With HSE, we obtain for ordered Ge0.75Si0.25O2 (space group C2/m, no. 12) a computed min. direct gap of 4.300 eV. Calculations on CaFe2O4-type CaCo2O4 with HSE03 yield a computed min. direct gap of 3.341 eV. Calculations on GeSi2 (space group P3m1, no. 156) (-1% uniaxial strain parallel to [0001]) with GW (G₀W₀@PBE) yield a computed min. direct gap of 1.586 eV. Calculations on ordered Ge0.5Si0.5O2 (space group P-6m2, no. 187) with HSE06@PBE yield a computed min. direct gap of 6.233 eV. Calculations on a two-dimensional crystal of Hf2S6Ti (at the lattice parameters of Hf2ZrS6) with GGA-PBEsol yield a computed min. direct gap of 0.696 eV. Calculations on Ba2CaO12SrTi4 (space group I4/mmm, no. 139) (biaxial ε∥ = -1%, (110) plane) with GGA-PBE yield a computed min. direct gap of 1.933 eV. With RPBE, we obtain for Zr2GeSiO8 (space group I-4) (-3% biaxial strain in the (001) plane, other dimensions held) a computed min. direct gap of 4.698 eV. Calculations on AsMg3P (space group Pmm2, no. 25) (biaxial ε∥ = -1.5%, (010) plane) with GW (G₀W₀@PBE) yield a computed min. direct gap of 1.860 eV. Calculations on KLiBi2O6 (space group R32) with HSE06@PBE yield a computed min. direct gap of 0.901 eV. Calculations on zincblende Si0.5Ge0.5 (space group F-43m, no. 216) with GGA-PBEsol yield a computed min. direct gap of 1.604 eV. Calculations on hexagonal GaInO3 (space group P6_3/mmc, no. 194) (biaxial ε∥ = -2%, (0001) plane) with mBJ yield a computed min. direct gap of 4.148 eV. Measurements on unstrained GaInO3 (β-Ga2O3 type, C2/m) find a band gap of 3.3 eV (approximate). Calculations on CuAu-ordered Ga0.5Al0.5N with LDA yield a computed min. direct gap of 3.110 eV. Calculations on ordered Cd0.25Zn0.75Se (space group Amm2, no. 38) with HSE06@PBE yield a computed min. direct gap of 1.758 eV. In the lab, Cd0.25Zn0.75Se (alloy, F-43m) shows a band gap of 2.46 eV (film, 15 K, photoluminescence). With HSE03, we obtain for O6PbSrTi2 (space group I4mm, no. 107) (-0.75% uniaxial strain parallel to [001]) a computed min. direct gap of 3.231 eV. Calculations on C3Si2Ti (space group P3m1, no. 156) (biaxial ε∥ = -1.5%, (0001) plane) with PBE0 yield a computed min. direct gap of 2.665 eV. Calculations on double perovskite O6Sr2WZn (space group P2_1/c, no. 14) with GGA-PBE yield a computed min. direct gap of 3.141 eV.